Simulation summary

- Ni3RuSb3 (P63/mmc): r2SCAN+rVV10 volume per atom 16.9 Å³ per atom
- CFe2GeTh (Cmcm): r²SCAN volume per atom 15.4 Å³ per atom
- Nb2MoO6 (P21/c): r²SCAN volume per atom 11.4 Å³ per atom
- B8MoTi2V (R3m): r²SCAN volume per atom 8.6 Å³ per atom
- ScAg2Sn (Pnma): r²SCAN volume per atom 21.0 Å³ per atom
- Ge2N4Zr (R-3m): r²SCAN volume per atom 12.9 Å³ per atom
- Se5SnZn3 (R3m): r2SCAN+rVV10 volume per atom 24.1 Å³ per atom
- Na3MoN3 (C2/m): SCAN volume per atom 15.1 Å³ per atom
- CN2Zn5 (I-4m2): r2SCAN+rVV10 volume per atom 13.7 Å³ per atom
- Cu2Sb-type AlGeMn: GGA-PBEsol volume per atom 14.4 Å³ per atom; vs observed: volume 15.15 Å³/atom (diffraction)
- In2S3 (Fddd): r2SCAN+rVV10 volume per atom 22.6 Å³ per atom; vs observed: In2S3 (R-3c): volume 21.83 Å³/atom (diffraction)
- TiGaSn (Cmcm): r²SCAN volume per atom 18.4 Å³ per atom